Computed values

cubic Cs2HgFe(CN)6 (Fm-3m), non-spin-polarized | r²SCAN+rVV10 | formation enthalpy: -0.04 eV per atom
Ba2TiNbS6 (P-6m2) | r²SCAN+rVV10 | formation enthalpy: -1.89 eV per atom
monoclinic nickel metaphosphate (NiP2O6) (C2) | GGA-PBE | formation enthalpy: -1.74 eV per atom
tetragonal magnesium metaphosphate (MgP2O6) (I-42m) | GGA-PBE | formation enthalpy: -2.35 eV per atom
orthorhombic LaOsC2 (Amm2) | r²SCAN | formation enthalpy: -0.16 eV per atom
rock-salt scandium antimonide | GGA-PBE | formation enthalpy: -0.95 eV per atom [measured: formation enthalpy -224 kJ/mol (298 K, direct synthesis calorimetry)]
cubic V3Re (Pm-3n) | GGA-PBE | formation enthalpy: -0.18 eV per atom
NaCl-type mercury sulfide | r²SCAN+rVV10 | formation enthalpy: -0.10 eV per atom [measured: HgS (cinnabar (red), P3121): formation enthalpy -0.3014 eV/atom]